Calculations on CuZn3Te4 in P-43m with PET-OMat-S (machine-learned potential) yield a G_VRH of 14.64 GPa, a modulus of elasticity (Hill average) of 39.61 GPa, an ω_max(Γ) of the simulation cell of 175.3 cm-1, an isotropic Poisson ratio (VRH) of 0.353, a longitudinal wave speed cL in a polycrystal of 3.382 km/s and a transverse sound velocity vt of the polycrystalline aggregate of 1.612 km/s.
Calculations on Sr3BaLi4P4 in C2/m, No. 12 with PET-OMAD-S (machine-learned potential) yield a G_VRH of 32.28 GPa, a modulus of elasticity (Hill average) of 77.47 GPa, an ω_max(Γ) of the simulation cell of 413.3 cm-1, a mixing enthalpy with respect to P63/mmc LiBaP and P63/mmc LiSrP of 5.362 meV per atom, an isotropic Poisson ratio (VRH) of 0.200 and a longitudinal wave speed cL in a polycrystal of 5.020 km/s.
Calculations on SnZnNa2Se3S in Cm, No. 8 with PBEsol yield a G_VRH of 5.76 GPa, a modulus of elasticity (Hill average) of 16.37 GPa, an ω_max(Γ) of the simulation cell of 313.6 cm-1, a mixing enthalpy with respect to I-42m Na2ZnSnS4 and I-42m Na2ZnSnSe4 of 1.719 meV per atom, an isotropic Poisson ratio (VRH) of 0.420 and a longitudinal wave speed cL in a polycrystal of 3.319 km/s.
Calculations on BaPtZn2 in R-3m with MACE-MPA-0 (machine-learned potential) yield a G_VRH of 14.87 GPa, a modulus of elasticity (Hill average) of 40.48 GPa, an elastic stiffness coefficient c11 of 113.3 GPa, an elastic stiffness coefficient c12 of 52.54 GPa, an elastic stiffness coefficient c13 of 18.60 GPa and an elastic stiffness coefficient c33 of 63.81 GPa.
With PET-OMAD-S (machine-learned potential), we obtain for AlInSc2N4 in P3m1, No. 156 a G_VRH of 46.42 GPa, a modulus of elasticity (Hill average) of 125.9 GPa, an elastic stiffness coefficient c11 of 226.4 GPa, an elastic stiffness coefficient c12 of 117.0 GPa, an elastic stiffness coefficient c13 of 121.2 GPa and an elastic stiffness coefficient c33 of 158.5 GPa.
With PET-OMAD-S (machine-learned potential), we obtain for In2Nb5Ti in I4/mmm, No. 139 a G_VRH of 46.83 GPa, a modulus of elasticity (Hill average) of 125.8 GPa, an elastic stiffness coefficient c11 of 216.6 GPa, an elastic stiffness coefficient c12 of 76.44 GPa, an elastic stiffness coefficient c13 of 109.0 GPa and an elastic stiffness coefficient c33 of 182.8 GPa.
Calculations on Te in P3121, No. 152 (under an applied pressure of 1 GPa) with PBEsol yield a G_VRH of 26.64 GPa, a modulus of elasticity (Hill average) of 66.51 GPa, an elastic stiffness coefficient c11 of 64.71 GPa, an elastic stiffness coefficient c12 of 16.80 GPa, an elastic stiffness coefficient c13 of 40.64 GPa and an elastic stiffness coefficient c33 of 99.47 GPa. As measured, Te (P3121) at ambient pressure has a Young's modulus of 41 GPa, a C12 of 9.1 GPa (single crystal), a C13 of 25 GPa (single crystal, 295 K, sound velocity) and a C33 of 71.7 GPa (single crystal). As measured, Te (trigonal, P3121) at ambient pressure has a shear modulus of 16 GPa and a C11 of 34.4 GPa (single crystal, 298 K).
Calculations on TaS2H in R3m, No. 160 with MACE-MPA-0+D3(BJ) (machine-learned potential) yield a G_VRH of 31.83 GPa, a modulus of elasticity (Hill average) of 79.45 GPa, an elastic stiffness coefficient c11 of 214.9 GPa, an elastic stiffness coefficient c12 of 54.46 GPa, an elastic stiffness coefficient c13 of 2.08 GPa and an elastic stiffness coefficient c33 of 52.34 GPa.
Calculations on rock-salt CaSe in Fm-3m with PBEsol yield a G_VRH of 34.83 GPa, a modulus of elasticity (Hill average) of 85.48 GPa, an elastic stiffness coefficient c11 of 118.7 GPa, an elastic stiffness coefficient c12 of 18.96 GPa, an elastic stiffness coefficient c44 of 27.31 GPa and an ω_max(Γ) of the simulation cell of 198.4 cm-1.
With PET-OMAD-S (machine-learned potential), we obtain for V2TiSiC4 in P3m1, No. 156 a G_VRH of 67.14 GPa, a modulus of elasticity (Hill average) of 180.6 GPa, an elastic stiffness coefficient c11 of 302.4 GPa, an elastic stiffness coefficient c12 of 137.8 GPa, an elastic stiffness coefficient c13 of 140.2 GPa and an elastic stiffness coefficient c33 of 309.1 GPa.
Calculations on SnCsSb in R3m, No. 160 with PBEsol yield a G_VRH of 13.58 GPa, a modulus of elasticity (Hill average) of 33.98 GPa, an elastic stiffness coefficient c11 of 41.15 GPa, an elastic stiffness coefficient c12 of 14.54 GPa and an elastic stiffness coefficient c13 of 12.38 GPa.
With LDA, we obtain for Cs2TeO4 in I-42m, No. 121 a G_VRH of 1.19 GPa, a modulus of elasticity (Hill average) of 3.49 GPa, an elastic stiffness coefficient c11 of 26.20 GPa, an elastic stiffness coefficient c12 of 20.36 GPa and an elastic stiffness coefficient c13 of 15.75 GPa.
Calculations on Cd3Be2STe4 in Imm2, No. 44 with MACE-MPA-0 (machine-learned potential) yield a G_VRH of 18.44 GPa, a modulus of elasticity (Hill average) of 48.54 GPa, an ω_max(Γ) of the simulation cell of 453.9 cm-1, a mixing enthalpy with respect to Imm2 Be5STe4 and Imm2 Cd5STe4 of 34.44 meV per atom, an isotropic Poisson ratio (VRH) of 0.316 and a longitudinal wave speed cL in a polycrystal of 3.598 km/s.
With MACE-MPA-0+D3(BJ) (machine-learned potential), we obtain for TaHfYO6 in P42nm, No. 102 a G_VRH of 83.35 GPa, a modulus of elasticity (Hill average) of 219.2 GPa, an elastic stiffness coefficient c11 of 248.6 GPa, an elastic stiffness coefficient c12 of 182.6 GPa, an elastic stiffness coefficient c13 of 130.7 GPa and an elastic stiffness coefficient c33 of 409.0 GPa.
With vdW-DF, we obtain for AgLaO in P4/nmm, No. 129 a G_VRH of 17.32 GPa, a modulus of elasticity (Hill average) of 46.26 GPa, an elastic stiffness coefficient c11 of 86.52 GPa, an elastic stiffness coefficient c12 of 32.28 GPa, an elastic stiffness coefficient c13 of 30.68 GPa and an elastic stiffness coefficient c33 of 65.09 GPa.
Calculations on PtAgCu in P3m1 with SevenNet-l3i5 (machine-learned potential) yield a G_VRH of 45.71 GPa, a modulus of elasticity (Hill average) of 126.0 GPa, an elastic stiffness coefficient c11 of 282.2 GPa, an elastic stiffness coefficient c12 of 157.1 GPa, an elastic stiffness coefficient c13 of 109.9 GPa and an elastic stiffness coefficient c33 of 245.8 GPa.
Calculations on MgHg5S4Te2 in P3m1, No. 156 with r2SCAN yield a G_VRH of 14.00 GPa, a modulus of elasticity (Hill average) of 38.39 GPa, an elastic stiffness coefficient c11 of 68.71 GPa, an elastic stiffness coefficient c12 of 41.63 GPa, an elastic stiffness coefficient c13 of 36.25 GPa and an elastic stiffness coefficient c33 of 81.42 GPa.
Calculations on MgCd2AsClI2 in Pm with PET-MAD-S 1.6 (machine-learned potential) yield a G_VRH of 7.44 GPa, a modulus of elasticity (Hill average) of 19.96 GPa, an isotropic Poisson ratio (VRH) of 0.341, a longitudinal wave speed cL in a polycrystal of 2.708 km/s, a transverse sound velocity vt of the polycrystalline aggregate of 1.330 km/s and a Debye temperature from elastic wave velocities of 136.5 K.
Calculations on Al3InP2SbAs in Amm2, No. 38 with PET-MAD-S 1.6 (machine-learned potential) yield a G_VRH of 33.88 GPa, a modulus of elasticity (Hill average) of 86.48 GPa, an ω_max(Γ) of the simulation cell of 386.7 cm-1, a mixing enthalpy with respect to Amm2 InAl3P2As2 and Amm2 InAl3P2Sb2 of 26.91 meV per atom, an isotropic Poisson ratio (VRH) of 0.276 and a hardness (Vickers, empirical estimate) of 5.116 GPa.
With PET-MAD-S 1.6 (machine-learned potential), we obtain for Zn2Cu3Y in Cmmm, No. 65 a G_VRH of 43.39 GPa, a modulus of elasticity (Hill average) of 113.1 GPa, an isotropic Poisson ratio (VRH) of 0.303, a longitudinal wave speed cL in a polycrystal of 4.551 km/s, a transverse sound velocity vt of the polycrystalline aggregate of 2.417 km/s and a Debye temperature from elastic wave velocities of 324.0 K.
Calculations on K2SnHfTeSe3 in Pm with SevenNet-l3i5 (machine-learned potential) yield a G_VRH of 13.86 GPa, a modulus of elasticity (Hill average) of 35.69 GPa, an ω_max(Γ) of the simulation cell of 166.5 cm-1, a mixing enthalpy with respect to P2/m K2SnHfSe4 and P2/m K2SnHfTe4 of -0.468 meV per atom, an isotropic Poisson ratio (VRH) of 0.287 and a longitudinal wave speed cL in a polycrystal of 3.051 km/s.
With HSE06, we obtain for GaKGeSe4 in I-4, No. 82 a G_VRH of 11.25 GPa, a modulus of elasticity (Hill average) of 28.38 GPa, an elastic stiffness coefficient c11 of 41.67 GPa, an elastic stiffness coefficient c12 of 10.41 GPa, an elastic stiffness coefficient c13 of 13.41 GPa and an elastic stiffness coefficient c33 of 24.80 GPa.
With PET-OMAD-S (machine-learned potential), we obtain for ZrSiS in P4/nmm, No. 129 a G_VRH of 84.26 GPa, a modulus of elasticity (Hill average) of 208.0 GPa, an elastic stiffness coefficient c11 of 240.3 GPa, an elastic stiffness coefficient c12 of 93.53 GPa, an elastic stiffness coefficient c13 of 73.87 GPa and an elastic stiffness coefficient c33 of 216.1 GPa.
With MACE-MPA-0 (machine-learned potential), we obtain for Sc3Pd2Au in P4/mmm a G_VRH of 33.44 GPa, a modulus of elasticity (Hill average) of 89.45 GPa, an elastic stiffness coefficient c11 of 127.6 GPa, an elastic stiffness coefficient c12 of 74.34 GPa, an elastic stiffness coefficient c13 of 75.18 GPa and an elastic stiffness coefficient c33 of 121.1 GPa.